* LiIn [P4/mmm]: GGA-PBEsol lowest optical phonon frequency at Γ (imaginary shown as negative) 296.4 1/cm
* TaVN₂ [P6̄, hexagonal], uniaxial strain ε = +1.5% along [11̄00]: GGA-PBE mean atomic volume 10.6 Å³/atom
* Al₃As₂Sb [P3m1, trigonal], under biaxial strain of -1% in the (0001) plane: SevenNet-0+D3(BJ) (machine-learned potential) strain energy per atom 1.788 meV atom⁻¹, average in-plane normal stress (+ tensile, − compressive) -1.179 GPa
* L11 CoPt [R3̄m, rhombohedral]: GGA-PBE net spin moment 1.05 μ_B/atom [experiment: CoPt (tetragonal, P4/mmm): saturation moment per atom 1.18 μB (low temperature)]
* chalcopyrite ZnSnSb₂: BLYP+D3 mean atomic volume 33.1 Å³/atom
* Si4C3Ge [P3m1]: rev-vdW-DF2 enthalpy of formation 0.03 eV/atom
* Zn6SeTe5 [P3m1], -2% uniaxial strain along [1-100]: GGA-PBEsol directionally averaged hole effective mass (harmonic mean) 0.219 m_0, strain energy per atom 2.374 meV atom⁻¹, uniaxial stress (tension positive) -1.300 GPa
* TaAs [P6₃/mmc, hexagonal]: r2SCAN+rVV10 (remark: doubtful: it includes the strain energy of another functional's geometry) enthalpy of formation -0.53 eV/atom
* Sr2SnTiO6 [Fm-3m], at 10 GPa: GLLB-SC (remark: doubtful) electron band mass 2.84 m_0
* fcc Au: DFT-LDA mean atomic volume 16.8 Å³/atom [experiment: volume 16.96 Å³/atom (diffraction)]
* In₂GaAlP₄ [P3m1, trigonal]: MACE-MPA-0 (machine-learned potential) mean atomic volume 23.7 Å³/atom
* GeH₂ [P4₃2₁2, tetragonal], [100]–[001] shear strain: +2.25%: HSE06@PBE theoretical bandgap 1.54 eV
* ordered Ga₀.₅Al₀.₅N [P3m1, trigonal], under biaxial strain of -1% in the (0001) plane: GGA-PBEsol mean atomic volume 10.8 Å³/atom
* HfNbAlC [P3̄m1, trigonal], constrained to the TiNbAlC lattice: GGA-PBEsol mean distance to the closest neighbouring atom 2.317 angstrom, average Hf-site bond length (3 nearest neighbors) 2.180 angstrom
* rhombohedral Ba₂BiTaO₆, uniaxial strain ε = -1% along [0001]: GGA-PBEsol electron band mass 0.48 m_0
* Ti6VSiC4 [P-6m2]: GGA-PBEsol mean atomic volume 11.9 Å³/atom
* wurtzite InP, under biaxial strain of +2% in the (0001) plane: GGA-PBEsol unit cell dimension a 4.225 angstrom, lattice parameter c 6.725 angstrom, crystallographic density Dx 4.657 g/cm³, mean distance to the closest neighbouring atom 2.554 angstrom, smallest first-neighbour distance of indium 2.554 angstrom, largest In–ligand distance in the first coordination shell 2.570 angstrom [experiment: InP (P63mc): a = 4.142, c = 6.801 Å (nanostructure, X-ray diffraction); unstrained InP (F-43m): density 4.78 g/cm³ (single crystal, 298 K)]
* zinc-blende BeSe [F4̄3m, cubic], uniaxial strain ε = +1% along [110]: MS2 mean atomic volume 17.1 Å³/atom
* cubic CdS [F4̄3m, cubic]: SevenNet-l3i5 (machine-learned potential) mean atomic volume 26.2 Å³/atom [experiment: volume 24.81 Å³/atom (diffraction)]
* HfCl₄ [P2/c, monoclinic], under biaxial strain of -0.75% in the (001) plane: DFT-LDA theoretical bandgap 3.75 eV
* KLaSn₂O₆ [P4/mmm, tetragonal], (110) in-plane biaxial strain of +1.5%, no out-of-plane cell relaxation: HSE06@PBE theoretical Eg (direct) 3.640 eV
* HfTiV₂O₈ [Imm2, orthorhombic], under biaxial strain of +1.6% in the (001) plane: PET-OMat-S (machine-learned potential) strain energy per atom 5.782 meV atom⁻¹, average in-plane normal stress (+ tensile, − compressive) 4.728 GPa
* ordered Ga₀.₇₅Al₀.₂₅P [Cm, monoclinic]: MACE-MPA-0 (machine-learned potential) mean atomic volume 20.9 Å³/atom
* BaO₂ [Pnma, orthorhombic]: HSE06@PBE theoretical Eg (direct) 5.280 eV
* BaLiTeF [P4/nmm, tetragonal], (110) in-plane biaxial strain of -2.4%, no out-of-plane cell relaxation: PBE0@PBE theoretical Eg (direct) 4.033 eV
* chalcopyrite CuAlSe₂: GGA-PBE mean atomic volume 22.3 Å³/atom [experiment: volume 21.54 Å³/atom (diffraction)]
* AgCrO₂ [R3̄m, rhombohedral], constrained to the NaCrO₂ lattice: r2SCAN meta-GGA (remark: without LO-TO splitting) highest optical phonon frequency at Γ 607 1/cm
* InBNSb [R3m]: PBE+D3 density of states within about 0.2 eV of the Fermi energy 0.128 states/eV per atom
* anatase-type ZrO₂ [I4₁/amd, tetragonal]: rSCAN (remark: doubtful: it includes the strain energy of another functional's geometry) energy difference ΔE with respect to the P42/nmc phase 21.89 meV atom⁻¹
* LaRh₂B₂C [I4/mmm, tetragonal], constrained to the LaNi₂B₂C lattice: WC density of states within about 0.2 eV of the Fermi energy 0.335 states/eV per atom
* VO [R-3m], +0.5% uniaxial strain along [0001]: mBJ maximum spin magnetic moment on a single atom 2.456 μB
* L12 PdNi3 [Pm-3m]: GGA-PBEsol (remark: without LO-TO splitting) highest optical phonon frequency at Γ 275 1/cm